Computed values

Within GGA-PBE, tetragonal TiGeO4 (P-4m2) is found to have an a-axis lattice constant of 3.318 Å, a cell parameter along the c axis of 5.594 Å, a density ρ of 4.973 g cm⁻³, a mean NN distance of 1.860 Å, a shortest bond length from Ge to its first coordination sphere of 1.859 Å and a maximum first-shell Ge–neighbour separation r_max of 1.859 Å.

Within PET-OMat-S+D3(BJ) (machine-learned potential), Mg2SnSiN4 (Aem2) is found to have a volume of 12.2 A^3/atom.

tetragonal Cd2Zn (I4/mmm) was studied in GGA-PBE, where its bulk modulus equals 61 GPa.

In the lab, SrLaGaO4 (K2NiF4 type, I4/mmm) shows a density of 6.388 g/cm³. SrLaGaO4 (I4mm) was studied in GGA-PBEsol, where its a-axis lattice constant equals 3.841 Å, its cell parameter along the c axis equals 12.49 Å, its density ρ equals 6.493 g cm⁻³, its mean NN distance equals 2.104 Å, its shortest bond length from O to its first coordination sphere equals 1.926 Å and its maximum first-shell O–neighbour separation r_max equals 2.405 Å.

rhombohedral LiScF4 (R-3m) (+1.5% shear deformation between [0001] and [1-100]) was studied in GGA-PBEsol, where its energy relative to the unstrained structure equals 0.190 meV per atom and its shear stress component equals 0.546 GPa.

monoclinic Se3Cl2 (P21/c) (under uniaxial strain of +1.2% in the [100] direction) was studied in PET-MAD-S 1.6+D3(BJ) (machine-learned potential), where its energy relative to the unstrained structure equals 0.249 meV per atom and its longitudinal stress in uniaxial tension (+) or compression (−) equals 0.248 GPa.

orthorhombic ordered Ge0.3Si0.7 (Imm2) (biaxially strained by +1.5% in the (001) plane) was studied in r²SCAN, where its a-axis lattice constant equals 3.954 Å, its unit cell dimension b equals 19.74 Å, its cell parameter along the c axis equals 5.440 Å, its density ρ equals 3.241 g cm⁻³, its mean NN distance equals 2.380 Å and its shortest bond length from Ge to its first coordination sphere equals 2.410 Å.

monoclinic Ir2PtNiSi4 (Pm) (biaxially strained by -3% in the (100) plane) was studied in rSCAN, where its DOS near EF (about ±0.2 eV) equals 0.251 states/eV per atom.

Within PBE+D3(BJ), WReSe4 (P-6m2) (at 2 GPa) is found to have an a-axis lattice constant of 3.234 Å, a cell parameter along the c axis of 12.51 Å, a density ρ of 10.06 g cm⁻³, a mean NN distance of 2.525 Å, a shortest bond length from Re to its first coordination sphere of 2.523 Å and a maximum first-shell Re–neighbour separation r_max of 2.523 Å.

trigonal ordered MoSe0.25Te1.75 (P3m1) was studied in rev-vdW-DF2, where its a-axis lattice constant equals 3.518 Å, its cell parameter along the c axis equals 27.96 Å, its density ρ equals 7.514 g cm⁻³, its mean NN distance equals 2.708 Å, its shortest bond length from Mo to its first coordination sphere equals 2.578 Å and its maximum first-shell Mo–neighbour separation r_max equals 2.743 Å.

orthorhombic ordered Pd2Ge0.5Si0.5 (Pmn21) was studied in SevenNet-0 (machine-learned potential), where its lowest optical phonon frequency at Γ (imaginary shown as negative) equals 40.29 cm-1.

Within GGA-PBEsol, rhombohedral AgIn (R-3m) (biaxially strained by +1% in the (0001) plane) is found to have a volume of 20.3 A^3/atom.

tetragonal LaAgV2O6 (P4/mmm) (external pressure of 8 GPa) was studied in GGA-PBE (remark: doubtful), where its cell parameter along the c axis equals 7.617 Å and its maximum first-shell V–neighbour separation r_max equals 1.991 Å.

orthorhombic Mg2ZnO3 (Immm) was studied in HSE06@PBE, where its calculated VBM–CBM gap equals 4.50 eV.

rhombohedral MgGeHf2O6 (R3) was studied in TPSS, where its calculated lowest direct band-gap energy E_dir equals 2.992 eV.

In the lab, unstrained C (Fd-3m) shows a volume of 5.67 Å³/atom (313 K, diffraction). C (Fd-3m) (+1.5% biaxial strain in the (111) plane) was studied in PBE+D4, where its volume equals 5.8 A^3/atom.

Within GGA-PBE, rhombohedral SrPbF4 (R-3m) (biaxially strained by +2% in the (0001) plane) is found to have a volume of 17.7 A^3/atom.

monoclinic K3GaSe3 (P21/c) (under biaxial strain of -4.5% in the (010) plane, other dimensions fixed) was studied in HSE06@PBE, where its calculated VBM–CBM gap equals 3.15 eV.

cubic ordered CsTa0.5Nb0.5O3 (Fm-3m) was studied in GGA-PBE (remark: without LO-TO splitting), where its maximum zone-center phonon frequency (no LO-TO splitting) equals 728 cm-1.

Within GGA-PBE, trigonal TiCoAl2 (P3m1) is found to have a density ρ of 4.545 g cm⁻³, a mean NN distance of 2.564 Å, an a-axis lattice constant of 2.863 Å, a cell parameter along the c axis of 8.276 Å and a mean bond length between the Co site and its 12 nearest neighbours of 2.674 Å.

rhombohedral ordered Hg0.2Cd0.8S0.6Se0.4 (R3m) was studied in MACE-MPA-0 (machine-learned potential), where its lowest optical phonon frequency at Γ (imaginary shown as negative) equals 19.87 cm-1.

beta-CrPO4 (Cmcm) (-1.5% biaxial strain in the (001) plane) was studied in GGA-PBEsol (remark: not the ground state), where its calculated VBM–CBM gap equals 0.76 eV.

Within LAK, hexagonal Ga3PAs2 (P63mc) is found to have a CBM effective mass of 0.19 mₑ.

cubic Ti2C was studied in GGA-PBE, where its volume equals 13.4 A^3/atom.